First-principles data

trigonal ordered Ga0.5Al0.5As (space group P3m1, No. 156), -0.75% biaxial strain in the (0001) plane by DFT-PBE => me* 0.07 m_e
CoNiO2 (space group P2/m) by DFT-PBE (remark: doubtful) => E_f -0.62 eV per atom
monoclinic TiGeSiO6 (space group P2, No. 3), -3% biaxial strain in the (001) plane by rigid-ion Morse (force field) => volume 16.2 A^3/atom
GaPO4 (space group I-4), +1.2% uniaxial strain along [110] by rSCAN (remark: doubtful) => mh* (harmonic average over directions) 4.728 m_e
tetragonal PbCuBaO4 (space group I4mm, No. 107) by DFT-PBE => density of states N(E) averaged over approximately EF ± 0.2 eV 0.376 states/eV per atom
MgSiO3 (space group C2/m), +1.5% biaxial strain in the (100) plane by PBE0@PBE => calculated smallest direct gap 7.555 eV [measured: unstrained MgSiO3 (enstatite, Pbca): band gap 8.8 eV (300 K, normal-incidence specular reflectance)]
Sr2ZrRuO6 (space group I4/m) by TPSS (remark: doubtful: it includes the strain energy of another functional's geometry) => E_f -2.61 eV per atom
orthorhombic CoRu3 (space group Imm2, No. 44), +3% uniaxial strain along [010] by SCAN => calculated E_gap 0.00 eV
WAs (space group P63mc) by DFT-PBEsol (remark: doubtful: the cell is unstable against strain in DFT) => elastic stiffness c11 112.2 GPa, elastic stiffness c12 217.1 GPa, elastic stiffness c13 147.3 GPa, elastic stiffness c33 430.5 GPa, elastic stiffness c44 13.12 GPa
tungsten disulphide, two-dimensional crystal by DFT-PBEsol => calculated E_gap 1.94 eV
Ruddlesden-Popper Sr2TiO4 (space group I4/mmm), +1.5% biaxial strain in the (100) plane, other dimensions held by rigid-ion Morse (force field) => strain energy 5.090 meV per atom, mean in-plane stress (negative in compression) 3.759 GPa
anatase titania by GFN1-xTB (tight binding) => volume 10.2 A^3/atom [measured: volume 11.17 Å³/atom (diffraction)]
cubic In3Te4 (space group Fd-3m, No. 227) by PBE+D3 => calculated E_gap 0.00 eV
monoclinic Zn3N2O8 (space group P21/c, No. 14) by MACE-MPA-0 (machine-learned potential) => K0 83 GPa
GeSi2N4 (space group R3m) by GLLB-SC => calculated E_gap 4.61 eV
orthorhombic NiCo3Fe4 (space group Cmmm, No. 65), -1.5% biaxial strain in the (001) plane by DFT-PBEsol => magnetic moment 2.07 μB per atom
CdI2-type tin(IV) selenide, +2% uniaxial strain along [1-100] by PBE+D3(BJ) => volume 25.7 A^3/atom [measured: unstrained SnSe2 (P-3m1): volume 25.73 Å³/atom (diffraction)]
orthorhombic tantala (space group Cmmm, No. 65) by DFT-HSE06 => calculated E_gap 3.64 eV [measured: Ta2O5 (phase not stated): band gap 4.2 eV (300 K)]
trigonal GaSb2BBi4 (space group P3m1, No. 156) by DFT-PBE => calculated density 6.896 g cm⁻³, mean nearest-neighbor separation 2.731 Å, cell parameter a 4.172 Å, unit-cell parameter c 18.53 Å, mean Sb-site bond distance (CN = 4) 3.179 Å
monoclinic ScLaSi2O7 (space group C2, No. 5), on the lattice of LuScSi2O7 by MACE-MPA-0 (machine-learned potential) (remark: without LO-TO splitting) => highest Γ-point phonon frequency 1007 cm-1
cubic EuMg (space group Pm-3m, No. 221), -1% uniaxial strain along [001] by PET-OMat-S (machine-learned potential) => strain energy 0.146 meV per atom, applied uniaxial stress (σ > 0 for tension) -0.152 GPa
L10 FePt (space group P4/mmm), at 1.5 GPa by DFT-PBEsol => calculated E_gap 0.00 eV
Sn2GeSiO8 (space group I-4) by DFT-PBEsol => Voigt–Reuss–Hill shear modulus 57.64 GPa, modulus of elasticity (Hill average) 157.7 GPa, elastic stiffness c11 363.6 GPa, elastic stiffness c12 201.8 GPa, elastic stiffness c13 132.6 GPa
Ge3HfO8 (space group Immm) by DFT-PBEsol => mh* (harmonic average over directions) 1.521 m_e